formula, symmetry, case, method, remark, result, measured
Li3CaMnN3, R-3, -, PBE, -, V/N 10.9 Å³ per atom, -
O2Si, I-4, "(110)-plane biaxial strain: +1.5%, cell clamped out of plane", Tersoff (force field), -, elastic strain energy 3.168 meV per atom; avg. in-plane stress (+ = tension) 2.036 GPa, -
Al2O6SrZr, P4/mmm, -, PBEsol, -, directional harmonic mean hole mass ⟨1/mh*⟩⁻¹ 0.781 mₑ, -
FeSb2, Pnnm, optimized from an orthorhombic Pnn2 cell, r2SCAN, doubtful: it includes the strain energy of another functional's geometry, enthalpy of formation 0.15 eV atom⁻¹, formation enthalpy -15.1 kJ/mol (298 K)
WSSe, P-6m2, -, PBE+D3(BJ), -, theoretical Eg (direct) 0.976 eV, "WSSe (alloy, P63/mmc): optical gap 1.77 eV (1 layer, micro-photoluminescence peak)"
O6Pb2SnTi, P4/mmm, -, PBEsol, -, theoretical Eg (direct) 1.775 eV, -
δ-NW, P-6m2, -, SevenNet-0 (machine-learned potential), -, V/N 10.4 Å³ per atom, volume 10.23 Å³/atom (diffraction)
CoBr2, -, "sheet, +1.6% uniaxial strain along a shortest lattice vector", optB88-vdW, -, magnetic moment 0.98 μB per atom, -
AuInSe2, P3m1, -, MACE-MPA-0 (machine-learned potential), -, Voigt–Reuss–Hill shear modulus 4.35 GPa; polycrystalline Young's modulus (Hill) 12.41 GPa; stiffness matrix element C11 65.41 GPa; stiffness matrix element C12 51.42 GPa; stiffness matrix element C13 11.56 GPa; stiffness matrix element C33 27.59 GPa, -
antiperovskite BPbSc3, -, -, LDA, -, theoretical VBM–CBM gap 0.00 eV, -
Cu3Pt, Pm-3m, -, PBE, -, V/N 13.0 Å³ per atom, -
β-N4Si3, P63/m, "(0001)-plane biaxial strain: -2.4%, cell clamped out of plane", PBEsol, -, elastic strain energy 23.37 meV per atom; avg. in-plane stress (+ = tension) -15.55 GPa, -
CdHgTe3Zn, P3m1, -, PET-OMat-S+D3(BJ) (machine-learned potential), -, enthalpy of formation -0.26 eV atom⁻¹, -
HgZnS2, P3m1, at 6 GPa, Stillinger-Weber (force field), -, V/N 21.0 Å³ per atom, -
As2Sb2Se3Te3, Cm, -, PBEsol+D3(BJ), doubtful: it includes the strain energy of another functional's geometry, enthalpy of formation -0.07 eV atom⁻¹, -
Au2LiNaTe2, P-3m1, -, LDA, doubtful: it includes the strain energy of another functional's geometry, enthalpy of formation -0.36 eV atom⁻¹, -
C14 Laves phase TiFe2, P63/mmc, -, WC, -, electronic density of states near the Fermi level (within about 0.4 eV) 1.183 states/eV per atom; spin polarisation near the Fermi level -7.27 %; largest local spin magnetic moment μ_spin 1.598 Bohr magnetons, "ordered moment 1.4 μB (for Fe, the largest, on the 6h site, at 4 K)"
W2SnS6, P3m1, +2.25% shear strain between [1-100] and [11-20], PBE+D3(BJ), -, ⟨dNN⟩ 2.456 Å; shortest S nearest-neighbour distance 2.428 Å; maximum first-shell bond length around sulfur 2.536 Å, -
MgO7Si2Sn, C2, -, PBEsol, -, effective mass of electrons 0.44 mₑ, -
Li9Si4, P63/mmc, -, RPBE, doubtful: it includes the strain energy of another functional's geometry, enthalpy of formation -0.22 eV atom⁻¹, -
CuPt-ordered GaAlAs2, R3m, +0.75% uniaxial strain along [0001], PBEsol, -, effective mass of electrons 0.06 mₑ, -
zinc-blende BeO, -, (111) in-plane biaxial strain of +0.8%, PET-OMat-S (machine-learned potential), -, V/N 7.2 Å³ per atom, unstrained BeO (P63mc): volume 6.90 Å³/atom (diffraction)
ordered Ge0.25Si0.75, P-4m2, "(001)-plane biaxial strain: -4.5%, cell clamped out of plane", PBE, -, frequency of the lowest Γ-point optical mode (negative values denote imaginary frequencies) 100.7 cm-1, -
CrS2, Fd-3m, spin-unpolarized, PBE, -, electronic density of states near the Fermi level (within about 0.4 eV) 0.944 states/eV per atom, -